## ZrP2 (Pnma)
DFT-PBEsol results
atomic volume: 16.3 A^3/atom
experimental value: volume 16.69 Å³/atom (diffraction)

## Ge3Si3N8 (P-6)
DFT-PBE results
cell length a: 7.891 Å
unit-cell edge length c: 3.017 Å
ρ: 4.228 g cm⁻³
average nearest-neighbor distance ⟨dNN⟩: 1.776 Å
minimum distance from N to its nearest neighbors: 1.743 Å
distance from N to its farthest first-shell neighbor: 1.871 Å

## ThCr2Si2-type Co2LaP2 (I4/mmm), spins antiparallel between neighbouring (100) planes
DFT-PBEsol results
ρ: 6.847 g cm⁻³
average nearest-neighbor distance ⟨dNN⟩: 2.373 Å

## Ga2AgLiO4 (P3m1), uniaxial strain ε = -2.4% along [0001]
DFT-PBEsol results
avg. transverse strain εT: 0.725 %

## L11 PtCo, at a pressure of 12 GPa
DFT-PBE results
cell length a: 2.663 Å
unit-cell edge length c: 12.68 Å
ρ: 16.25 g cm⁻³
average nearest-neighbor distance ⟨dNN⟩: 2.613 Å
average Pt-site bond length (12 nearest neighbors): 2.638 Å
experimental value: PtCo (phase not stated) at ambient pressure: density 15.7 g/cm³ (X-ray density)

## monoclinic NaOH (P21/m)
PBE+D4 results
average high-frequency dielectric constant: 2.395
n_avg (long-wavelength limit, mean over directions): 1.548
experimental value: NaOH (orthorhombic, Cmcm): refractive index 1.457 (at 589 nm, least principal value)

## Sn2Ge2SSe3 (Pm)
revPBE results
hole effective mass mh* harmonically averaged over directions: 0.450 m0

## enargite Cu3AsS4
DFT (LDA) results
ΔHf: -0.32 eV atom⁻¹
experimental value: formation enthalpy -172.2 kJ/mol (powder, 298 K, EMF)

## WSSe (R3m)
GFN1-xTB (tight binding) results
atomic volume: 17.5 A^3/atom

## W2MoN3 (Amm2), -1.5% biaxial strain in the (010) plane
DFT-PBE results
distance from N to its farthest first-shell neighbor: 2.200 Å
ε⊥ (normal to the (010) plane): 1.085 %

## Gd2O2Se (P-3m1), -3.6% strain along [0001], no Poisson relaxation
DFT-PBE results
hole effective mass mh* harmonically averaged over directions: 0.678 m0
largest atomic spin magnetic moment: 6.768 Bohr magnetons
strain energy Es: 14.33 meV/atom
uniaxial stress (tension positive): -6.865 GPa

## CaB6 (Pm-3m), +0.8% biaxial strain in the (110) plane
rVV10 results
theoretical VBM–CBM gap: 0.00 eV
experimental value: unstrained CaB6 (Pm-3m): band gap 1.0 eV (at X point, approximate, ARPES)